First-principles data

* GeSi5 in P-3m1, No. 164, substitutional Bi impurity at the Ge site, 1 in every 8 substituted: DFT (LDA) (remark: doubtful) net spin moment of the cell 0.149 μB, largest spin moment on one atom 0.014 μB
* O6SnSr2Ti in I4/m, No. 87: DFT-PBEsol density 5.806 g/cm³, mean distance to the nearest neighbour 2.092 Å, lattice constant a 5.585 Å, lattice constant c 8.030 Å, mean distance from Ti to its 6 nearest neighbours 1.955 Å, mean distance from Sn to its 6 nearest neighbours 2.054 Å
* bcc elemental chromium, neutral H interstitial defect, pure-element reservoirs, 32-atom supercell: DFT-r2SCAN formation energy 0.65 eV
* AlInO3 in R3c, No. 161: PBE+D3 hole mass (harmonic mean over directions) 2.698 m_e
* Mn2Se4Zn in I4_1/amd, No. 141: DFT (LDA) density of states within about 0.4 eV of the Fermi level 0.501 states/eV per atom, spin polarisation near the Fermi level 40.78 %, largest spin moment on one atom 3.742 μB
* orthorhombic Bi2Se3 in Pnma, (001) surface, 22.9 Å film: PBE+D4 (remark: doubtful: it includes the strain energy of another functional's geometry) surface energy 0.42 J/m²
* cubic aluminium nitride in F-43m, No. 216: DFT-r2SCAN volume 10.4 Å³ per atom [measured: AlN (P63mc): volume 10.43 Å³/atom (diffraction)]
* As2In3N(100) surface in Imm2, No. 44, 8.1 Å slab: DFT-PBEsol mean distance to the nearest neighbour 2.289 Å, distance between the film's outermost nuclei 6.963 Å, shortest distance between two atoms 2.075 Å